ZrVN2 (P-3m1, no. 164), -4.5% biaxial strain in the (0001) plane, other dimensions held / DFT (PBEsol) / D(E) averaged from about 0.2 eV below to about 0.2 eV above EF 0.569 states/eV per atom / average Fermi velocity 3.748 10⁵ m/s / energy relative to the unstrained structure 80.79 meV/atom / average in-plane normal stress (+ tensile, − compressive) -31.35 GPa
AgBiSe2 (silver bismuth selenide) (P3m1, no. 156), on the lattice of AuBiSe2 / vdW-DF-C09 / D(E) averaged from about 0.2 eV below to about 0.2 eV above EF 0.135 states/eV per atom
RhCuAl2 (P4/mmm) / DFT (PBEsol) / D(E) averaged from about 0.2 eV below to about 0.2 eV above EF 0.298 states/eV per atom / average Fermi velocity 7.092 10⁵ m/s
TaSSe (R3m) / optB88-vdW / D(E) averaged from about 0.2 eV below to about 0.2 eV above EF 0.825 states/eV per atom / average Fermi velocity 2.439 10⁵ m/s
PdNi3SiGe3 (Pm, no. 6), +1.2% uniaxial strain along [100] / PW91 / D(E) averaged from about 0.2 eV below to about 0.2 eV above EF 0.308 states/eV per atom
CoNiSi4 (P4/mmm, no. 123), -1% biaxial strain in the (001) plane / DFT (PBE) / D(E) averaged from about 0.2 eV below to about 0.2 eV above EF 0.191 states/eV per atom
TaRe (P4/nmm, no. 129) / LAK / D(E) averaged from about 0.2 eV below to about 0.2 eV above EF 0.585 states/eV per atom / average Fermi velocity 3.633 10⁵ m/s
TiCo2Al (P4/mmm, no. 123), -3% uniaxial strain along [001] / DFT (PBEsol) / D(E) averaged from about 0.2 eV below to about 0.2 eV above EF 0.679 states/eV per atom / average Fermi velocity 2.778 10⁵ m/s / near-EF spin polarization 2.14 % / largest atomic spin magnetic moment 0.363 μB / energy relative to the unstrained structure 6.605 meV/atom / uniaxial tensile stress (negative in compression) -6.286 GPa; vs expt.: unstrained TiCo2Al (Fm-3m): ordered moment 0.35 μB (for Co)
AgInPb2 (P-6m2) / DFT (r2SCAN) / D(E) averaged from about 0.2 eV below to about 0.2 eV above EF 0.416 states/eV per atom
Fe7Co (Im-3m, no. 229), +2.4% biaxial strain in the (001) plane / DFT (PBE) / D(E) averaged from about 0.2 eV below to about 0.2 eV above EF 0.826 states/eV per atom / near-EF spin polarization 30.71 % / largest atomic spin magnetic moment 2.443 μB
Na5PF2 (P4/mmm, no. 123), at 12 GPa / DFT-LDA (remark: doubtful) / D(E) averaged from about 0.2 eV below to about 0.2 eV above EF 0.124 states/eV per atom
HfZrCN (R3m, no. 160) / DFT-LDA / D(E) averaged from about 0.2 eV below to about 0.2 eV above EF 0.236 states/eV per atom / average Fermi velocity 8.537 10⁵ m/s
V2ZrSnH2 (Pmm2, no. 25) / DFT (PBEsol) / D(E) averaged from about 0.2 eV below to about 0.2 eV above EF 0.537 states/eV per atom
Nb4VC2N3 (P-6m2), -0.75% uniaxial strain along [11-20] / PBE+SOC / D(E) averaged from about 0.2 eV below to about 0.2 eV above EF 0.485 states/eV per atom
Ba2MnCoO6 (P4/mmm, no. 123) / DFT (PBEsol) / D(E) averaged from about 0.2 eV below to about 0.2 eV above EF 0.580 states/eV per atom / near-EF spin polarization 24.10 % / largest atomic spin magnetic moment 2.405 μB
ZrVSi2 (Pmmm, no. 47) / optB88-vdW / D(E) averaged from about 0.2 eV below to about 0.2 eV above EF 0.764 states/eV per atom
GdRuNiSi2 (I-4m2, no. 119), +2.25% uniaxial strain along [001], other dimensions held / DFT (PBE) / D(E) averaged from about 0.2 eV below to about 0.2 eV above EF 0.508 states/eV per atom / near-EF spin polarization 0.27 % / largest atomic spin magnetic moment 6.801 μB / energy relative to the unstrained structure 5.229 meV/atom / uniaxial tensile stress (negative in compression) 4.609 GPa
Ge3S2Te3Se, two-dimensional (2D) nanosheet / DFT (PBEsol) / D(E) averaged from about 0.2 eV below to about 0.2 eV above EF 0.460 states/eV per atom
NbMoN2 (P-3m1, no. 164) / DFT (PBEsol) / D(E) averaged from about 0.2 eV below to about 0.2 eV above EF 0.382 states/eV per atom / average Fermi velocity 6.200 10⁵ m/s
IrNiGeSi (Pmc2_1, no. 26), +3.6% uniaxial strain along [001], other dimensions held / DFT-LDA / D(E) averaged from about 0.2 eV below to about 0.2 eV above EF 0.357 states/eV per atom / uniaxial tensile stress (negative in compression) 11.60 GPa
WP (tungsten phosphide) (Fm-3m, no. 225), at 2.5 GPa / RPBE / D(E) averaged from about 0.2 eV below to about 0.2 eV above EF 1.004 states/eV per atom
BC8 tin, -2% uniaxial strain along [001] / DFT (PBEsol) / D(E) averaged from about 0.2 eV below to about 0.2 eV above EF 0.294 states/eV per atom / energy relative to the unstrained structure 1.992 meV/atom / uniaxial tensile stress (negative in compression) -0.945 GPa
rock salt niobium nitride / PW91 / D(E) averaged from about 0.2 eV below to about 0.2 eV above EF 0.531 states/eV per atom
LiCuB2Si2 (P-3m1, no. 164), at 3 GPa / vdW-DF-C09 / D(E) averaged from about 0.2 eV below to about 0.2 eV above EF 0.153 states/eV per atom
FePd (iron palladium) (R-3m, no. 166), -2% biaxial strain in the (10-10) plane / DFT (PBE) / D(E) averaged from about 0.2 eV below to about 0.2 eV above EF 0.946 states/eV per atom / average Fermi velocity 3.627 10⁵ m/s / near-EF spin polarization -71.42 % / largest atomic spin magnetic moment 2.990 μB / energy relative to the unstrained structure 10.07 meV/atom / average in-plane normal stress (+ tensile, − compressive) -5.827 GPa; vs expt.: unstrained FePd (P4/mmm): ordered moment 2.9 μB (for Fe, neutron diffraction)
FeIr6Au (P4/mmm, no. 123) / DFT (PBE) / D(E) averaged from about 0.2 eV below to about 0.2 eV above EF 1.297 states/eV per atom / near-EF spin polarization 29.16 % / largest atomic spin magnetic moment 2.618 μB
β-PtTi / DFT (PBEsol) (remark: doubtful) / D(E) averaged from about 0.2 eV below to about 0.2 eV above EF 1.396 states/eV per atom
WMoO5 (I4mm, no. 107) / DFT (PBEsol) / D(E) averaged from about 0.2 eV below to about 0.2 eV above EF 0.398 states/eV per atom
Zr5C3Si2 (R-3m, no. 166), at 12 GPa / DFT (PBE) (remark: doubtful: the average over energy may be far from the value at the Fermi level itself, and can even change the other way) / D(E) averaged from about 0.2 eV below to about 0.2 eV above EF 0.277 states/eV per atom
GaBAsSb (R3m) / optB88-vdW / D(E) averaged from about 0.2 eV below to about 0.2 eV above EF 0.407 states/eV per atom
Ge7C (P3m1), +0.8% biaxial strain in the (0001) plane / DFT (PBE) (remark: doubtful: the k-mesh, or the interpolation on it, may be too coarse) / D(E) averaged from about 0.2 eV below to about 0.2 eV above EF 0.087 states/eV per atom
Zr3S2Se4 (P-3m1, no. 164), on the lattice of Pt3S2Se4 / r²SCAN+D3(BJ)+SOC / D(E) averaged from about 0.2 eV below to about 0.2 eV above EF 0.124 states/eV per atom